Simulation summary

r2SCAN predicts that C15 Laves phase GdRu2 (Fd-3m) has a d ln M/d ln V of 0.54 and a bulk modulus (K) of 158 GPa.

r2SCAN+rVV10 shifted to the HSE06 gap predicts that NaLi2IrCl8 (P-1) has a refractive index extrapolated to infinite wavelength of 3.34, a high-frequency dielectric constant ε∞ of 11.2, a refractive index at a wavelength of 589 nm of 1.59, a birefringence in the long-wavelength limit of 1.045, a birefringence at 589 nm of 0.867 and a direct absorption onset at α = 1 μm⁻¹ of 0.61 eV.

r2SCAN+rVV10 gives monoclinic Bi4Mg2Sr3 (No. 12) a distance between the nearest magnesium and bismuth atoms of 2.93 angstrom and a distance between the nearest strontium and bismuth atoms of 3.36 angstrom.

HSE06 predicts that Na2SbF6 (P42/mnm) has a largest sphere-integrated Sb moment magnitude of 0.18 μ_B.

r2SCAN gives tetragonal GaCu2Ti3 (No. 123) a mean atomic volume of 14.7 Å³/atom.

r2SCAN+rVV10 gives antimony-121 Mössbauer spectra of orthorhombic BiSc5Sb4 (No. 71) a ⟨δ⟩ relative to InSb of 1.32 mm/s.

r2SCAN predicts that hexagonal AlNb4SiC2 (No. 187) has a mean atomic volume of 14.2 Å³/atom.

r2SCAN predicts that tetragonal Y5PS4 (No. 87) has a reflectivity at 450 nm of 5 %, a reflectivity at 550 nm of 54 %, a reflectivity at 633 nm of 79 % and a reflectivity at 650 nm of 81 %.

r2SCAN gives rhombohedral Ca2MgB2O6 (No. 166) an electron density-of-states effective mass of 0.63 m0, an effective density of states at the conduction band edge at 300 K of 1.3e+19 cm^-3, an energy offset of the second conduction band from the first of 0.57 eV, a mh of 1.2 m0, a density of states effective mass of holes of 1.6 m0 and a valence band effective density of states Nv at 300 K of 4.9e+19 cm^-3.

r2SCAN gives double perovskite RuYSr2O6 an elastic stiffness constant C44 of 69.4 GPa, an elastic stiffness constant C55 of 62.0 GPa, an elastic stiffness constant C66 of 92.6 GPa, an elastic stiffness constant C15 of -3.1 GPa, an elastic stiffness constant C25 of 2.7 GPa and an elastic stiffness constant C35 of -1.9 GPa.

r2SCAN+U predicts that orthorhombic Np2RbF11 (No. 72) has a formation energy of -3.47 eV atom⁻¹.

r2SCAN predicts that LiPdPtGa (I-4m2) has a DOS at the Fermi level (SOC included) of 0.20 per eV per atom.

r2SCAN predicts that monoclinic Cr3Nb2B4 (No. 14) has a magnetic moment of 0.00 μ_B/atom.

r2SCAN predicts that tetragonal Zn2Au4Ca (No. 139) has a number of electrons in occupied 5d states per Au atom of 9.8, an Au 5d-band center vs. EF (occupied states) of -4.80 eV, a number of electrons in occupied 3d states per Zn atom of 10 and a Zn 3d-band center vs. EF (occupied states) of -7.68 eV.

r2SCAN predicts that tetragonal Al3Zn4AuLa2 (No. 115) has a DOS at the Fermi level (SOC included) of 0.37 per eV per atom.

r2SCAN+rVV10 gives triclinic C18H10Cl2N2O (No. 2) a number of electrons in occupied 2p states per C atom of 2.7, an occupied C 2p band centre relative to the VBM of -4.64 eV, a number of electrons in occupied 1s states per H atom of 0.7, an occupied H 1s band centre relative to the VBM of -5.52 eV, a number of electrons in occupied 2p states per O atom of 4.6 and an occupied O 2p band centre relative to the VBM of -3.04 eV.

r2SCAN+SOC gives tetragonal Ag2KPS4 (No. 121) a r2SCAN band gap with spin-orbit coupling of 1.60 eV. Experiment gives it an optical gap of 2.92 eV (at an unstated temperature, from a Tauc plot).

r2SCAN gives hexagonal SnTi4C2Te (No. 187) a bulk modulus B0 of 143 GPa.

r2SCAN+rVV10 predicts that monoclinic Bi5SnIn7 (No. 8) has a Sn 5p-band center vs. EF (occupied states) of -2.59 eV, a number of electrons in occupied 6s states per Bi atom of 1.8, a Bi 6s-band center vs. EF (occupied states) of -10.80 eV, a number of electrons in occupied 6p states per Bi atom of 3.1 and a Bi 6p-band center vs. EF (occupied states) of -2.71 eV.

r2SCAN+rVV10 predicts that paraelectric SbSI (Pnma) has a bulk modulus B0 of 22 GPa.

r2SCAN gives tetragonal Pd9TaY2 (No. 123) a reflectivity at 450 nm of 54 %, a reflectivity at 550 nm of 58 %, a reflectivity at 633 nm of 60 % and a reflectivity at 650 nm of 60 %.

r2SCAN predicts that tetragonal AlNi6Ge (No. 123) has a volume-specific absorption cross-section σ_abs/V of a small sphere in H₂O (400–700 nm) of 17 μm²/μm³ and a volume-specific absorption cross-section σ_abs/V of a small sphere in H₂O (700–1350 nm) of 2.7 μm²/μm³.

r2SCAN gives tetragonal PtPd4Ni5 (No. 123) a mean atomic volume of 12.9 Å³/atom.

r2SCAN gives rhombohedral CoV3Hf2 (No. 166) an elastic stiffness constant C11 of 253 GPa, an elastic stiffness constant C12 of 117 GPa, an elastic stiffness constant C13 of 145 GPa, an elastic stiffness constant C33 of 257 GPa, an elastic stiffness constant C44 of 83.2 GPa and an elastic stiffness constant C14 of 11.8 GPa.